compound & symmetry & observed & method & remark & result \\
\hline
AcGaO3 & R-3c, #167 & - & HSE06 & - & theoretical least direct gap 5.04 eV; theoretical band gap with spin-orbit coupling 4.89 eV; density 9.35 g/cm³; energy above competing phases -10 meV/atom \\
As2BaHgNa2Ra2S2 & P-3m1, #164 & - & HSE06 & - & theoretical least direct gap 1.78 eV; theoretical band gap with spin-orbit coupling 1.45 eV \\
Pr2O2(CN2) & P-3m1 & - & HSE06 & 4f levels left out & theoretical least direct gap 4.92 eV \\
Ba2CeBiO6 & P-1 & - & HSE06 & - & theoretical least direct gap 1.75 eV \\
MoO6Sr3 & R-3, #148 & - & HSE06 & - & theoretical least direct gap 3.92 eV \\
Ca2Y2HfSi3O13 & P-1 & - & r2SCAN+rVV10 & - & theoretical least direct gap 5.71 eV \\
Cu2La4O5Se2 & P-4m2, #115 & - & r2SCAN & - & theoretical least direct gap 1.18 eV \\
Al9Ba3CsMg7N16 & P1, #1 & - & HSE06 & - & theoretical least direct gap 3.72 eV \\
S3Se3Zr2 & Pm, #6 & - & HSE06 & - & theoretical least direct gap 1.56 eV; theoretical band gap with spin-orbit coupling 1.42 eV \\
Lu2UO6 & P-3m1 & - & HSE06 & - & theoretical least direct gap 3.34 eV \\
CdO2Zn & R-3m, #166 & - & HSE06 & - & theoretical least direct gap 1.62 eV; theoretical band gap with spin-orbit coupling 1.52 eV; density 7.68 g/cm³; energy above competing phases 108 meV/atom \\
LiBaSb & P63/mmc & - & HSE06 & - & theoretical least direct gap 1.46 eV; theoretical band gap with spin-orbit coupling 1.08 eV \\
Al2Cu2S3Se & C2, #5 & - & HSE06 & - & theoretical least direct gap 2.86 eV; theoretical band gap with spin-orbit coupling 2.86 eV \\
TlGaSiSe4 & I222 & - & HSE06 & - & theoretical least direct gap 3.09 eV \\
Be7C2N2 & Fd-3m & - & HSE06 & - & theoretical least direct gap 2.30 eV \\
Ca3In4O9 & C2/m, #12 & - & HSE06 & - & theoretical least direct gap 3.76 eV \\
Cs2CuSbSe4 & I-4, #82 & - & HSE06 & - & theoretical least direct gap 1.51 eV; theoretical band gap with spin-orbit coupling 1.49 eV; density 4.62 g/cm³; energy above competing phases 20 meV/atom \\
Cd3F4S & R-3m, #166 & - & HSE06 & - & theoretical least direct gap 2.15 eV \\
Hf2K3NaTe6 & C2/m, #12 & - & HSE06 & - & theoretical least direct gap 2.01 eV; theoretical band gap with spin-orbit coupling 1.45 eV \\
Cs2Mg2S3 & C2/m, #12 & - & HSE06 & - & theoretical least direct gap 3.94 eV \\
BiCdSbO6 & P312 & - & HSE06 & - & theoretical least direct gap 2.70 eV; theoretical band gap with spin-orbit coupling 2.38 eV; density 7.38 g/cm³; energy above competing phases 76 meV/atom \\
alpha′-Ga2S3 & Cc, #9 & optical gap 3.44 eV (α, monoclinic), band gap 3.05 eV (monoclinic, single crystal, 300 K, thermoreflectance) & HSE06 & - & theoretical least direct gap 3.08 eV; theoretical band gap with spin-orbit coupling 3.08 eV \\
spinel Ga2O4Zn & - & density 6.17 g/cm³ (spinel, single crystal) & HSEsol & - & theoretical least direct gap 4.72 eV; theoretical band gap with spin-orbit coupling 4.50 eV; density 6.33 g/cm³ \\
Na23Sb7S31 & C2 & - & HSE06 & - & theoretical least direct gap 2.15 eV \\
Ag2GeS4Sr & Ama2, #40 & Ag2GeS4Sr (tetragonal): band gap 1.73 eV; Ag2GeS4Sr (tetragonal, I-42m): density 4.688 g/cm³ (calculated from X-ray cell) & HSE06+D3 & - & theoretical least direct gap 2.21 eV; theoretical band gap with spin-orbit coupling 2.09 eV; density 4.93 g/cm³; energy above competing phases -29 meV/atom \\
O8PbSn3 & Cmmm, #65 & - & HSE06 & - & theoretical least direct gap 1.99 eV \\
CrO3 & Ama2 & optical gap 2.0 eV (crystalline) & HSE06 & - & theoretical least direct gap 3.49 eV \\
Y2SiPoO4 & Pbcm & - & HSE06 & - & theoretical least direct gap 2.37 eV \\
NaAgAl2(CO3)2(OH)4 & C2/m, #12 & - & HSE06 & - & theoretical least direct gap 5.30 eV; theoretical band gap with spin-orbit coupling 5.08 eV \\
As2O9Sr5 & P21, #4 & - & HSE06 & - & theoretical least direct gap 4.20 eV; density 4.42 g/cm³; energy above competing phases 45 meV/atom \\
AgMo2O12P3 & C2, #5 & - & r2SCAN+U & - & theoretical least direct gap 1.48 eV \\
Ba3In2O6 & R-3c, #167 & - & HSE06 & - & theoretical least direct gap 4.30 eV; density 6.70 g/cm³; energy above competing phases -18 meV/atom \\